Calculated properties

rhombohedral CuCrS2 [R3m]
functional: r2SCAN
highest magnetic moment on any atom: 2.75 Bohr magnetons
magnetisation μ0M: 0.00 T
energy advantage of parallel spin alignment over the best alternative arrangement: -4 meV per magnetic atom
measured: ordered moment 2.37 μB (for Cr, by neutron diffraction)

tetragonal PrYMg4 [P4/nmm]
functional: r2SCAN
remark: 4f moments left out
highest magnetic moment on any atom: 0.09 Bohr magnetons
magnetisation μ0M: 0.01 T
magnitude of the spin polarization at the Fermi level: 0.0 %

LuFe2SiC [Cmcm]
functional: r2SCAN
highest magnetic moment on any atom: 1.73 Bohr magnetons
magnetisation μ0M: 0.00 T
magnitude of the spin polarization at the Fermi level: 0.0 %
energy advantage of parallel spin alignment over the best alternative arrangement: -100 meV per magnetic atom

tetragonal LuThSb [I4/mmm]
functional: r2SCAN+rVV10
remark: the magnetic order is undecided
highest magnetic moment on any atom: 0.16 Bohr magnetons
magnetisation μ0M: 0.00 T
magnitude of the spin polarization at the Fermi level: 0.0 %
energy advantage of parallel spin alignment over the best alternative arrangement: -1.5 meV per magnetic atom

Ir2ZrGa [Fm-3m]
functional: r2SCAN
highest magnetic moment on any atom: 0.49 Bohr magnetons
magnetisation μ0M: 0.18 T
magnitude of the spin polarization at the Fermi level: 86 %
energy advantage of parallel spin alignment over the best alternative arrangement: 22.7 meV per magnetic atom

LaZrGe [I4/mmm]
functional: r2SCAN
highest magnetic moment on any atom: 0.55 Bohr magnetons
magnetisation μ0M: 0.24 T
magnitude of the spin polarization at the Fermi level: 17 %
energy advantage of parallel spin alignment over the best alternative arrangement: 17 meV per magnetic atom

tetragonal PaIr2B2C [I4/mmm]
functional: r2SCAN
highest magnetic moment on any atom: 0.49 Bohr magnetons
magnetisation μ0M: 0.10 T
magnitude of the spin polarization at the Fermi level: 50 %
energy advantage of parallel spin alignment over the best alternative arrangement: 18 meV per magnetic atom

cubic NpSn3 [Pm-3m]
functional: r2SCAN
highest magnetic moment on any atom: 3.84 Bohr magnetons
magnetisation μ0M: 0.00 T
magnitude of the spin polarization at the Fermi level: 0.0 %
energy advantage of parallel spin alignment over the best alternative arrangement: -124.8 meV per magnetic atom
measured: ordered moment 0.29 μB (AuCu3 type, for Np, from Mössbauer effect, not neutrons)

L21 Co2HfSi
functional: r2SCAN
highest magnetic moment on any atom: 1.18 Bohr magnetons
magnetisation μ0M: 0.45 T
magnitude of the spin polarization at the Fermi level: 100 %
energy advantage of parallel spin alignment over the best alternative arrangement: 146 meV per magnetic atom

Gd2Ru2Al [C2/c]
functional: r2SCAN
remark: the magnetic order is undecided
highest magnetic moment on any atom: 7.08 Bohr magnetons
magnetisation μ0M: 1.61 T
magnitude of the spin polarization at the Fermi level: 20 %
energy advantage of parallel spin alignment over the best alternative arrangement: 1 meV per magnetic atom

trigonal Y4Ni4I [P-3m1]
functional: r2SCAN+rVV10
remark: the magnetic order is undecided
highest magnetic moment on any atom: 0.36 Bohr magnetons
magnetisation μ0M: 0.00 T
magnitude of the spin polarization at the Fermi level: 0.0 %
energy advantage of parallel spin alignment over the best alternative arrangement: -1.8 meV per magnetic atom

cubic Sr2FeTiO6 [Fm-3m]
functional: r2SCAN+U
highest magnetic moment on any atom: 3.55 Bohr magnetons
magnetisation μ0M: 0.00 T
magnitude of the spin polarization at the Fermi level: 0.0 %
energy advantage of parallel spin alignment over the best alternative arrangement: -16 meV per magnetic atom

FeN [P63mc]
functional: r2SCAN
highest magnetic moment on any atom: 3.23 Bohr magnetons
magnetisation μ0M: 0.00 T
energy advantage of parallel spin alignment over the best alternative arrangement: -450 meV per magnetic atom

YbRh [Pm-3m]
functional: r2SCAN+rVV10
highest magnetic moment on any atom: 0.56 Bohr magnetons
magnetisation μ0M: 0.18 T
magnitude of the spin polarization at the Fermi level: 82 %
energy advantage of parallel spin alignment over the best alternative arrangement: 7 meV per magnetic atom

CaCu5-type ThNi5
functional: PBE
highest magnetic moment on any atom: 0.28 Bohr magnetons
magnetisation μ0M: 0.15 T
magnitude of the spin polarization at the Fermi level: 40 %
energy advantage of parallel spin alignment over the best alternative arrangement: 5 meV per magnetic atom

PaPt6B2 [R-3m]
functional: r2SCAN
remark: the magnetic order is undecided
highest magnetic moment on any atom: 0.68 Bohr magnetons
magnetisation μ0M: 0.08 T
magnitude of the spin polarization at the Fermi level: 48 %
energy advantage of parallel spin alignment over the best alternative arrangement: -3 meV per magnetic atom